Computed values

BaSr2Ti3O9 (P-3m1)
functional: SevenNet-0 (machine-learned potential)
volume: 12.6 Å³/atom

beta-GaSe (P63/mmc), sheet, 1 layer
functional: PET-MAD-S 1.6+D3(BJ) (machine-learned potential)
formation energy: -0.63 eV/atom

thallium tungsten chloride (Tl$_2$WCl$_6$) (Fm-3m, cubic), (110)-oriented surface, 10.7 Å film
functional: DFT (PBEsol)
work function: 4.55 eV

scandium indium gallium nitride (ScInGa$_2$N$_4$) (Imma, orthorhombic)
functional: DFT (PBEsol)
density: 6.921 g/cm³
mean distance to the nearest neighbour: 2.157 Å
lattice constant a: 6.195 Å
lattice constant b: 6.272 Å
lattice constant c: 8.774 Å
mean distance from Ga to its 6 nearest neighbours: 2.149 Å

calcium indium arsenide (CaIn$_2$As$_2$) (P6$_3$/mmc, hexagonal), neutral In on the Ca site (InCa), 30-atom cell
functional: AM05
remark: doubtful
net spin moment of the cell: 0.000 μB
largest spin moment on one atom: 0.000 μB

Mg2SnSiN4 (I-4), neutral Sn interstitial, 32-atom cell, from the pure elements
functional: DFT (r2SCAN)
remark: doubtful: it includes the strain energy of another functional's geometry
formation energy: 8.62 eV

SnGeO4 (F222)
functional: GW (G0W0@PBE)
calculated band gap: 2.97 eV

Nb-W compound NbW (Cmme, orthorhombic), (010)-oriented surface, 6.9 Å film
functional: WC
density of states within about 0.2 eV of the Fermi level: 1.004 states/eV per atom

PtNiCu2 (C2/m)
functional: PET-OMat-S (machine-learned potential)
lowest optical phonon at the zone centre (negative if imaginary): 105.6 cm⁻¹

Al$_2$B$_3$P$_5$ (Cm, monoclinic), (010)-oriented surface, 6.8 Å film
functional: DFT (LDA)
ionization potential: 5.65 eV

ZrSiS (P4/nmm)
functional: DFT (r2SCAN)
formation energy: -1.36 eV/atom

In3GaSb3N (Pm)
functional: DFT (r2SCAN)
density of states within about 0.4 eV of the Fermi level: 0.163 states/eV per atom

AlBSb2 (R3m), Zn substituting for B, 1 in 7
functional: DFT (r2SCAN)
substitution energy: -1.79 eV

ordered Ga$_{0.5}$Al$_{0.5}$P (Pmc2$_1$, orthorhombic), (010)-oriented surface, 20.0 Å film
functional: DFT (r2SCAN)
electron affinity: 3.69 eV

tin molybdenum tungsten oxide (Sn$_2$MoWO$_{10}$) (Pm, monoclinic)
functional: DFT (PBEsol)
formation energy: -1.66 eV/atom

δ′-Ti$_2$N, O replacing N (ON), 1 in 10
functional: DFT (PBEsol)
substitution energy: -1.41 eV

Pt-Ga-Sn compound Pt$_9$GaSn$_2$ (P-3m1, trigonal)
functional: DFT (PBEsol)
formation energy: -0.42 eV/atom

ThFe$_2$CSi (Cmcm, orthorhombic), neutral Si-site vacancy (VSi), 30-atom cell
functional: DFT (r2SCAN)
remark: doubtful
density of states within about 0.4 eV of the Fermi level: 0.542 states/eV per atom
spin polarisation near the Fermi level: 2.46 %
net spin moment of the cell: 2.992 μB
largest spin moment on one atom: 2.252 μB

TiGeSi (C2/c), (001) surface, 8.7 Å film
functional: DFT (PBE)
work function: 3.81 eV

Li4TaBiNb2O12 (R3)
functional: hybrid DFT (HSE06)
calculated band gap: 3.40 eV

CdSe (Fm-3m), (001) surface, 11.5 Å film
functional: DFT (PBE)
work function: 5.15 eV

ordered PbSe$_{0.5}$Te$_{0.5}$ (P4mm, tetragonal), (110)-oriented surface, 12.7 Å film
functional: HSE06@PBE
electron affinity: 3.56 eV

CdZn$_3$Se$_2$STe (Cmm2, orthorhombic)
functional: PET-OMat-S (machine-learned potential)
shear modulus (Hill average): 23.26 GPa
Young's modulus (Hill average): 60.61 GPa
highest zone-centre vibration of the computed cell: 276.9 cm⁻¹
energy of mixing from CdZn3Se3Te and CdZn3S3Te in the Pmm2 structure: 1.991 meV/atom

SnSi7 (P-43m), neutral Si-on-Sn antisite, 32-atom cell, Si-rich
functional: MACE-MPA-0 (machine-learned potential)
formation energy: 0.01 eV

Li-Pd compound LiPd, slab cut parallel to the (11-20) plane, about 10 Å thick, with Cd for the outermost Li
functional: DFT (LDA)
work function: 4.60 eV

InGaAsSb (R3m)
functional: DFT (LDA)
lattice constant a: 4.262 Å
lattice constant c: 21.12 Å

ordered Sn$_{0.75}$Ge$_{0.25}$Te (R3m, rhombohedral)
functional: DFT (PBEsol)
volume: 30.3 Å³/atom

MgZnSc3AlO8 (R3m)
functional: SevenNet-l3i5 (machine-learned potential)
shear modulus (Hill average): 71.71 GPa
Young's modulus (Hill average): 185.3 GPa
highest zone-centre vibration of the computed cell: 620.5 cm⁻¹
energy of mixing from MgZnAl4O8 and MgZnSc4O8 in the F-43m structure: 37.76 meV/atom
Poisson's ratio (Hill average): 0.292
longitudinal speed of sound in a polycrystal: 7.936 km/s

L10 CuNi (P4/mmm), Pd substituting for Ni, 1 in 16
functional: DFT (PBEsol)
substitution energy: -0.11 eV

calcium nitride (CaN$_2$), slab cut parallel to the (100) plane, about 9 Å thick, with Mg for the outermost Ca
functional: DFT (PBE)
work function: 2.91 eV

K2HfF6 (C2/c)
functional: DFT (PBEsol)
volume: 14.2 Å³/atom

tantalum oxide (Ta$_2$O$_5$) (Cmmm, orthorhombic), (010)-oriented surface, 19.4 Å film
functional: PBE0@PBE
calculated smallest direct gap: 4.504 eV
measured: bulk Ta2O5 (Amm2): band gap 4.0 eV (powder, diffuse reflectance)